Computed values

[TASK] ordered In0.25Al0.75As0.25Sb0.75 (No. 156): electron band mass = 0.14 m0
[SevenNet-l3i5 (machine-learned potential)] Sc4Pd3AuAg4 intermetallic (No. 44): S-wave velocity of the polycrystalline material = 1.828 km/s, θ_D from the mean sound velocity = 232.7 K
[PBEsol] VW2NbC4 (vanadium tungsten niobium carbide) (No. 65): compression modulus = 358 GPa
[PBEsol] Ba4PbSe4Te (No. 87), keeping the Sr4PbTeSe4 lattice (remark: without LO-TO splitting): top zone-centre optical mode = 164 cm^-1
[PBEsol] AsPRh3 (No. 24): cell volume per atom = 14.4 Å^3/atom
[HSE06] Cu2MgSiO4 (C2/m): calculated bandgap energy = 2.83 eV
[PBEsol] BaTe3 (barium tritelluride) (No. 113): volumetric mass density = 6.554 g/cm³, ⟨d_NN⟩ = 3.124 Å, cell parameter a = 7.879 Å, cell parameter along the c axis = 4.246 Å, mean first-shell distance at the Te site = 2.980 Å; vs measured: a = 7.915, c = 4.43 Å
[MACE-MPA-0 (machine-learned potential)] Ag2Cu5Al intermetallic (No. 139): cell volume per atom = 13.8 Å^3/atom
[TM] InGa2N3 (indium gallium nitride) (No. 44), pressurized to 2.5 GPa: calculated bandgap energy = 0.72 eV
[rSCAN] SiC (carborundum) (No. 40): calculated bandgap energy = 0.00 eV; vs measured: SiC (α (hexagonal), P63mc): band gap 3.0 eV
[TM] BHf2Se (No. 160), keeping the Hf2CSe lattice: density of states N(E) averaged over approximately E_F ± 0.2 eV = 0.407 states/eV per atom, Fermi velocity averaged over the Fermi surface = 4.492 10⁵ m/s
[optB86b-vdW] A15 Cr3Pt (No. 223), pressurized to 6 GPa (remark: without LO-TO splitting): top zone-centre optical mode = 261 cm^-1
[PET-OMAD-S (machine-learned potential)] S6TeZn7 (No. 44): Hill shear modulus = 31.14 GPa, Hill-averaged Young's modulus = 81.40 GPa, highest zone-center phonon frequency of the computed cell = 330.6 cm^-1, VRH Poisson's ratio = 0.307, longitudinal sound velocity v_l (polycrystalline) = 4.963 km/s, S-wave velocity of the polycrystalline material = 2.619 km/s
[PBEsol] AgMg2GaO4 (silver magnesium gallium oxide) (No. 121), +2.25% shear, axes [001] and [100] (remark: without LO-TO splitting): top zone-centre optical mode = 630 cm^-1
[HSE06] Lu3Sc3TaO12 (lutetium scandium tantalum oxide) (No. 146): ΔH_f = -3.41 eV atom⁻¹
[LDA] KAgSnCl6 (potassium silver tin chloride) (No. 149) (remark: without LO-TO splitting): top zone-centre optical mode = 289 cm^-1
[HSE06+D3(BJ)] Zr2SnPtSe8 (zirconium tin platinum selenide) (No. 156), +3% (0001) biaxial strain, out-of-plane dimension fixed: calculated bandgap energy = 0.33 eV
[r2SCAN] Ti2MoNi intermetallic (No. 225) (remark: without LO-TO splitting): top zone-centre optical mode = 270 cm^-1
[PBEsol] Sr2Nb2O7 (Cmc21) (remark: without LO-TO splitting): top zone-centre optical mode = 844 cm^-1; vs measured: highest zone-centre phonon 864.9 cm⁻¹ (300 K, Raman scattering)
[PET-OMAD-S (machine-learned potential)] ordered PbHgS1.5Se0.5 (No. 166): ΔH_f = -0.29 eV atom⁻¹
[PBEsol] GdNi2B2C (I4/mmm): magnetic moment per atom = 1.17 μB per atom; vs measured: saturation moment per atom 1.2 μB (single crystal, in a saturating field, 1.5 K, extraction magnetometry)
[PET-OMat-S (machine-learned potential)] PdRh2 (I4/mmm) (remark: without LO-TO splitting): top zone-centre optical mode = 218 cm^-1
[PET-OMAD-S (machine-learned potential)] Sn7Si (I-42m): ΔH_f = 0.06 eV atom⁻¹
[r2SCAN] Ba5La intermetallic (No. 123): cell volume per atom = 58.8 Å^3/atom